Calculated properties

| Compound | Space group | Case | Method | Remark | Result | observed |
|---|---|---|---|---|---|---|
| B2 YMg | Pm-3m | - | DFT-PBEsol | - | cell volume per atom 26.5 Å^3/atom | volume 27.37 Å³/atom (diffraction) |
| simple cubic Se | Pm-3m, No. 221 | P = 4.5 GPa | DFT-PBEsol | doubtful | enthalpy with the C2/m phase taken as zero 0.320 meV per atom | - |
| In2AlAs3 | P3m1 | on the lattice of In2AlSb3 | DFT-PBEsol | - | mean nearest-neighbour (NN) spacing 2.722 Å; average As-site bond length (4 nearest neighbors) 2.771 Å | - |
| H2 Na5 P6 Sb5 | Cm, No. 8 | - | SCAN | doubtful: it includes the strain energy of another functional's geometry | E_form -0.10 eV atom⁻¹ | - |
| F3 Mg1 Rb1 | Pm-3m, No. 221 | - | CHGNet 0.3.0 (machine-learned potential) | - | cell volume per atom 14.2 Å^3/atom | - |
| As1 Bi1 In3 P1 | Pm, No. 6 | - | DFT-PBE | - | cell volume per atom 31.7 Å^3/atom | - |
| B2 N1 P1 | P-4m2, No. 115 | biaxial ε∥ = -2.4%, (001) plane | PBE+D3 | doubtful | electron effective mass m* 0.27 m₀ | - |
| LaPt2GeSn | Pmm2 | -3% uniaxial strain along [001] | DFT-PBEsol | - | length of lattice vector a 4.528 Å; b 4.542 Å; c-axis lattice parameter 10.03 Å; crystallographic density Dx 11.59 g cm⁻³; mean nearest-neighbour (NN) spacing 2.695 Å; shortest Ge nearest-neighbour distance 2.448 Å | - |